[HSE06] Ag3Au2In5Se10 (space group P1): theoretical band gap Eg = 1.37 eV
[r²SCAN] cubic MnFe2S4 (space group Fd-3m): theoretical band gap Eg = 0.00 eV
[r²SCAN+U] MnFeF8 (space group C2/m): theoretical band gap Eg = 0.89 eV
[HSE06] Li2Ba6Cd2S9 (space group P3m1): theoretical band gap Eg = 1.65 eV
[HSE06] NiAs-type magnesium telluride: theoretical band gap Eg = 1.50 eV [measured: MgTe (F-43m): band gap 3.5 eV (quoted in the Experimental column of Table 1)]
[r²SCAN] tetragonal NdCu2Sn2 (space group P4/nmm) (remark: 4f levels left out): theoretical band gap Eg = 0.00 eV
[GW (G₀W₀@r²SCAN)] half-Heusler HfIrSb, start: r²SCAN: theoretical band gap Eg = 1.50 eV
[r²SCAN] K2TlInI4 (space group Fmmm): theoretical band gap Eg = 2.76 eV
[HSE06] MnZrO3 (space group R3c): theoretical band gap Eg = 4.54 eV
[r²SCAN] KNiIO6 (space group P312): theoretical band gap Eg = 1.77 eV
[r²SCAN+rVV10] SiH3I (space group Cmc21): theoretical band gap Eg = 4.34 eV
[r²SCAN] LuMnB4 (space group Cmmm): theoretical band gap Eg = 0.00 eV
[GGA-PBE] hexagonal LuIrSn (space group P-62m): theoretical band gap Eg = 0.00 eV
[HSE06] tetragonal Ba2TaAg3P4 (space group P42/nnm): theoretical band gap Eg = 0.00 eV
[r²SCAN] AgZrF6 (space group I4/mmm): theoretical band gap Eg = 0.92 eV
[r²SCAN] tetragonal Rh2PbP2 (space group I4/mmm): theoretical band gap Eg = 0.00 eV